Computed values

With r2SCAN, we obtain for Y2SiGeO7 (space group Cm) (-1% uniaxial strain along [010]) a V/N of 13.5 Å3/atom. Calculations on HfTa₃O₈ (space group R3̄) (under 1.5 GPa) with SevenNet-0 (machine-learned potential) yield a V/N of 11.2 Å3/atom. Calculations on La2NiZnSb4 (space group P-4m2) (-2.4% biaxial strain in the (110) plane) with PBEsol yield a V/N of 23.4 Å3/atom. With PBEsol, we obtain for ordered Zr₀.₇₅Ti₀.₂₅Se₂ (space group Amm2) (remark: doubtful: it relaxed to a cell whose proportions differ from the given one's by over 8%) a calculated band gap Eg of 0.25 eV. With PBEsol, we obtain for ordered Hg₀.₅Cd₀.₅Se (space group P3m1) a crystal density of 6.823 g/cc, an avg. NN distance rNN of 2.647 angstrom, a unit cell dimension a of 4.329 angstrom, a unit-cell edge length c of 7.062 angstrom and an average of the 4 shortest interatomic distances from the Cd site of 2.643 angstrom. With SCAN, we obtain for RuNi (space group R3̄m) (+1.6% (0001) biaxial strain, out-of-plane dimension fixed) a N(E) within ~0.2 eV of EF of 1.107 states/eV per atom and a mean carrier speed at the Fermi energy of 4.346 10⁵ m/s. Calculations on a nanosheet of MoTe₂ (molybdenum(IV) telluride) with LDA yield a valence band maximum below the vacuum level of 5.10 eV. With PBEsol, we obtain for CoSe (space group P63/mmc) a N(E) within ~0.4 eV of EF of 0.923 states/eV per atom. Calculations on NiTi (space group P2₁/m) with PET-OMat-S (machine-learned potential) yield an E_form of -0.40 eV atom⁻¹. As measured, NiTi (B2, Pm-3m) has a formation enthalpy of -67 kJ/mol. Calculations on MgZnO2 (space group P-4m2) with HSE06@PBE yield a calculated band gap Eg of 3.60 eV. In experiments on Mg0.5Zn0.5O (alloy), the band gap is 4.5 eV (film). With PBE, we obtain for orthorhombic barium metatitanate ((010) plane strained biaxially by -4.5%) (remark: without LO-TO splitting) a top zone-centre optical mode of 541 1/cm. As measured, unstrained BaTiO3 (Amm2) has a highest zone-centre phonon of 532 cm⁻¹ (Raman scattering). With PBEsol, we obtain for GeSi₂O₆ (space group C2) ((001) plane strained biaxially by -4.5%) a me* of 0.51 m_0.